Simulation summary

1. Na3Al4Si2 (Imm2, orthorhombic), no spin: DFT-r2SCAN density 2.08 g/cm³, E_coh 2.98 eV per atom, total DOS at the Fermi energy 0.22 per eV per atom
2. Mn2CoPd (Fm-3m, cubic): DFT-r2SCAN density 8.49 g/cm³, E_coh 4.07 eV per atom, total DOS at the Fermi energy 0.38 per eV per atom
3. cobalt chromate (CoCrO4) (I-4, tetragonal): DFT-HSE06 theoretical electronic band gap 2.31 eV
4. Ba2FeWO6 (Fm-3m): DFT-HSE06 ΔH_f -2.54 eV per atom
5. Cs5Co2Fe2O9 (P1, triclinic): r²SCAN+rVV10 mean atomic volume 18.9 A^3/atom
6. K3CrS4 (Fmm2, orthorhombic): r²SCAN+rVV10 mean atomic volume 26.8 A^3/atom
7. NaLiGeS3 (Cc): r²SCAN+rVV10 density 2.47 g/cm³, E_coh 3.67 eV per atom
8. RbFeAlF7 (P4mm, tetragonal): DFT-r2SCAN ΔH_f -3.21 eV per atom
9. LaRhSi (P4/nmm, tetragonal): r²SCAN+rVV10 maximum local magnetic moment 0.05 Bohr magnetons, energy change from FM to the most stable non-FM ordering 4.4 meV per magnetic atom
10. Hf3CoNi2Ga3 (P-62m): DFT-r2SCAN (remark: the magnetic order is undecided) total magnetic moment per atom 0.00 μ_B/atom
11. FrSbS2 (P2_1/c, monoclinic): r²SCAN+rVV10 density 4.58 g/cm³, decomposition energy (negative if stable) 31 meV per atom
12. Mg2HfTiO6 (R3): r²SCANh theoretical electronic band gap 4.69 eV
13. Mg2AlCr3O8 (R-3m, rhombohedral), double counting: following, kelvin: 600: PBEsol+DMFT at 600 K magnetic-ion character at the poorer band edge in DMFT, set to 0 if gapless or if a wide band determines the gap 82 %, mean long-time local moment on chromium in dynamical mean-field theory 2.9 Bohr magnetons
14. EuZnSi (P6_3/mmc, hexagonal): DFT-PBE mean atomic volume 22.0 A^3/atom; vs observed: volume 23.02 Å³/atom (diffraction)
15. Co3Si (Fm-3m, cubic): DFT-r2SCAN maximum local magnetic moment 1.81 Bohr magnetons, saturation magnetisation μ_0M_s 1.18 T, magnitude of the spin polarisation of the Fermi-level density of states 53 %, energy change from FM to the most stable non-FM ordering 133 meV per magnetic atom
16. NiIr5Si4 (P3m1, trigonal): DFT-r2SCAN density 13.63 g/cm³, E_coh 6.50 eV per atom, total DOS at the Fermi energy 0.16 per eV per atom
17. HoRhSn (P-62m, hexagonal): DFT-r2SCAN mean atomic volume 20.6 A^3/atom; vs observed: volume 20.66 Å³/atom (diffraction)
18. CuZrTi2S6 (R-3, rhombohedral): DFT-r2SCAN density 3.93 g/cm³, decomposition energy (negative if stable) 59 meV per atom, E_coh 5.10 eV per atom, total DOS at the Fermi energy 0.42 per eV per atom
19. LaRh2Pb2 (P4/nmm, tetragonal): DFT-r2SCAN mean atomic volume 23.2 A^3/atom
20. CsGaB2O5 (C2): DFT-HSE06 theoretical electronic band gap 6.31 eV
21. calcium molybdate (CaMoO4) (P4/nbm, tetragonal): DFT-r2SCAN G-modulus 40 GPa, modulus of elasticity in tension 103 GPa; vs observed: CaMoO4 (I41/a): Young's modulus 103 GPa; CaMoO4 (tetragonal, I41/a): shear modulus 40 GPa (single crystal, 298 K, Hill average of single-crystal constants, adiabatic, ultrasonic pulse)
22. MnPdGa (P6_3/mmc, hexagonal): DFT-r2SCAN ΔH_f -0.51 eV per atom
23. NaRhGeO4 (Pmmn, orthorhombic): DFT-r2SCAN mean atomic volume 12.1 A^3/atom
24. Mn2Co2Si (I41md): r²SCAN+rVV10 density 7.38 g/cm³, E_coh 4.74 eV per atom, total DOS at the Fermi energy 0.29 per eV per atom
25. Rh2MoO6 (P2, monoclinic): DFT-HSE06 theoretical lowest direct bandgap 1.35 eV
26. AgI (Cm): HSEsol ΔH_f -0.34 eV per atom; vs observed: AgI (wurtzite, P63mc): formation enthalpy -64 kJ/mol, or -0.332 eV/atom
27. CaCu2O4 (P-1, triclinic): DFT-r2SCAN density 4.14 g/cm³, E_coh 4.44 eV per atom
28. CrTiO3F (Cc, monoclinic): DFT-PBE maximum local magnetic moment 2.29 Bohr magnetons, energy change from FM to the most stable non-FM ordering -0.4 meV per magnetic atom
29. chalcopyrite copper indium telluride: DFT-PBE ΔH_f -0.27 eV per atom; vs observed: formation enthalpy -107.1 kJ/mol, or -0.2775 eV/atom
30. spinel FeV2O4: DFT-PBE ΔH_f -1.91 eV per atom
31. KCuZrS3 (Cmcm, orthorhombic): DFT-r2SCAN density 3.71 g/cm³, E_coh 4.71 eV per atom
32. lutetium oxyfluoride (LuOF) (R-3m, rhombohedral): DFT-HSE06 theoretical lowest direct bandgap 7.08 eV